Simulation summary

Compound, Symmetry, System, Theory, Result, measured
ε-tellurium tetraiodide, -, on the r2SCAN+rVV10 structure, G0W0 from HSE06, calculated energy gap 2.77 eV, -
V2ZnBa2O8, P2_1/c, -, PBE+D3, average volume per atom 15.2 Å^3/atom, volume 15.12 Å³/atom (diffraction)